crystal  space group  case  method  result  experiment
LaNb3O9  P212121  -  r²SCAN  net moment 0.0 μB/atom  -
ordered Hf0.25Ti0.75O2  C222, #21  -  r²SCAN  net moment 0.0 μB/atom  -
Nb3Zn  P4/nmm, #129  -  r²SCAN  volume 17 Å³/atom  -
YbSiAs2  I-42d, #122  -  r²SCAN  density 6.22 g/cm³; cohesive energy 3.76 eV/atom  -
NdNiO3  Pnma  -  r2SCAN+U  bulk modulus 168 GPa  -
MnFeB2  Pmc21, #26  -  r²SCAN  volume 8 Å³/atom  -
AgAl7F24  P-1, #2  spin-unpolarized  r2SCAN0  density 3.62 g/cm³  -
Li7CuAl8O16  R-3m, #166  -  HSE  volume 8 Å³/atom  -
Mn6Ni5CuAl4(0001) surface  R3m, #160  -  r²SCAN  surface energy 1.9 J/m2  -
La6NiCu2Ge3(001) surface  P21/m, #11  -  r²SCAN  surface energy 0.6 J/m2  -
Cu2GeO3  Pma2  -  r²SCAN  energy of formation -1.1 eV/atom  -
RbVF6  R-3, #148  -  r²SCAN  volume 15 Å³/atom  -
rock-salt rubidium fluoride  -  -  r2SCAN+rVV10  volume 22 Å³/atom  volume = 22.43 Å³/atom (diffraction)
Rb2CdBr2F2  I4/mmm, #139  -  HSE  calculated least direct gap 4.68 eV; calculated band gap with spin-orbit coupling 4.46 eV  -
CsNbTeO6  Ima2, #46  -  r²SCAN  energy of formation -2.1 eV/atom  -
Li3La(CN2)3(11-20) surface  R3c, #161  -  r²SCAN  ionization energy 5.3 eV  -